| crystal | space group | system | expt. | method | remark | result |
|---|---|---|---|---|---|---|
| rock-salt NaCl | Fm-3m | - | band gap = 8.8 eV (cubic) | HSE06@PBE | - | calculated band gap E_g 6.51 eV |
| ordered Mg₀.₅Zn₀.₅O | R3m | +0.5% biaxial strain in the (0001) plane | - | rigid-ion Morse (force field) | without LO-TO splitting | highest Γ-point phonon frequency 643 cm⁻¹ |
| 2H-VSe2 | P63/mmc | on the lattice of TaSe2 | - | PBE+D3(BJ) | - | maximum atom-resolved spin moment 0.958 μB |
| AgAlNi₂ | F-43m | at 3 GPa | - | DFT (PBEsol) | - | mean atomic volume 12.5 Å³ per atom |
| Cu₂GeSe₄Zn | I-4 | -1.5% biaxial strain in the (001) plane | unstrained Cu2GeSe4Zn (I-4): band gap = 1.38 eV (powder, diffuse reflectance) | DFT (PBEsol) | - | calculated band gap E_g 0.00 eV |
| InN | - | +0.5% biaxial strain in the (0001) plane | unstrained InN (P63mc): band gap = 0.7 eV (approximate) | r2SCAN meta-GGA | doubtful: the gap is so narrow that the bands may be crossed or inverted | calculated E_g (direct) 0.038 eV |
| Al₄Ga₃InN₈ | Cm | - | - | r2SCAN meta-GGA | - | formation enthalpy -1.07 eV atom⁻¹ |
| h-BN | P63/mmc | +1.6% uniaxial strain along [11-20] | - | DFT-LDA | doubtful | reciprocal of the direction-averaged inverse hole effective mass 0.949 m_e |
| MoNb₂Ru₉ | P4/mmm | -4.5% biaxial strain in the (110) plane, other dimensions held | - | r2SCAN meta-GGA | - | DOS near E_F (about ±0.4 eV) 0.879 states/eV per atom; E_strain 152.4 meV/atom; mean in-plane normal stress in the tension-positive convention -41.43 GPa |
| Ag3Mo | Fm-3m | - | - | r2SCAN meta-GGA | not the ground state; doubtful: the cell isn't fully relaxed | minimum optical phonon frequency ω_min at the Γ point (imaginary modes negative) 106.8 cm⁻¹ |
| ordered In₀.₅Ga₀.₅Se | R3m | +1.5% uniaxial strain along [1-100] | - | rev-vdW-DF2 | - | mean atomic volume 27.4 Å³ per atom |
| magnesiochromite (Cr₂MgO₄) | - | - | volume = 10.33 Å³/atom (diffraction) | MACE-MPA-0 (machine-learned potential) | not the ground state | mean atomic volume 10.9 Å³ per atom |